DFT results

LDA predicts that manganese gallium nitride (Mn3GaN) (#221) has a net magnetic moment μ of 0.51 μ_B/atom.

PET-OMat-S (machine-learned potential) gives Ag3Cu3Sn2 (#99) (at a pressure of 2.5 GPa) a volume per atom of 16.7 Å³/atom.

PBE+D3(BJ) gives ordered GaSe0.5S0.5 (#186) (remark: doubtful; without LO-TO splitting) a maximum zone-center phonon frequency (no LO-TO splitting) of 343 cm⁻¹. In the lab, GaSe0.5S0.5 (alloy, layered hexagonal, P63/mmc) shows a highest zone-centre phonon of 340 cm⁻¹ (Raman spectroscopy).

PBEsol predicts that ordered Sn0.25Si0.25Ge0.5 (#160) (+1.2% uniaxial strain parallel to [0001]) has an average Poisson strain of -0.237 %.

PBE0@PBE gives alpha-germanium(II) sulfide a theoretical smallest direct gap of 2.413 eV. When it is measured, the smallest direct gap is 1.6 eV (single crystal, room-temperature absorption).

PBEsol predicts that NbMoN2 (P-3m1) (-2% uniaxial strain along [0001]) has an average Poisson strain of 0.525 %.

AM05 gives CoNiSiSn (#99) (remark: doubtful) a DOS within ~0.2 eV of EF of 0.558 states/eV per atom.

PBE+rVV10L gives CaO5Ti2 (#59) (at a pressure of 15 GPa) a theoretical smallest direct gap of 1.992 eV.

PBE+D3(BJ) predicts that rhombohedral Bi2Se3 (R-3m) (-1% biaxial strain in the (0001) plane) has a lattice parameter along the a axis of 4.104 Å, a c-axis lattice parameter of 28.72 Å, a mass density of 7.788 g/cm3, a mean distance to the closest neighbouring atom of 2.897 Å, a shortest Bi nearest-neighbour distance of 2.856 Å and a longest Bi bond length in the first coordination shell of 3.061 Å. Experiment gives unstrained Bi2Se3 (Bi2Te3 type, R-3m) a = 4.15, c = 28.65 Å. Experiment gives unstrained Bi2Se3 (R-3m) a density of 7.66 g/cm³.

PBEsol predicts that Co2FeGa (#65) (+3% (001) biaxial strain) has a longest Fe bond length in the first coordination shell of 2.474 Å and a (001) out-of-plane strain of -3.493 %.

SevenNet-0 (machine-learned potential) gives HfNb2O9Pb3 (#65) (+3% [010] uniaxial strain, lateral dimensions fixed) an E_strained − E_unstrained of 8.574 meV/atom and a uniaxial normal stress (compression negative) of 6.232 GPa.

r2SCAN gives WMoC2 (Pmm2) (+1.12% shear strain between [100] and [010]) a DOS within ~0.2 eV of EF of 0.172 states/eV per atom, an average Fermi velocity of 5.066 10⁵ m/s, an E_strained − E_unstrained of 1.185 meV/atom and a τ_shear of 3.251 GPa.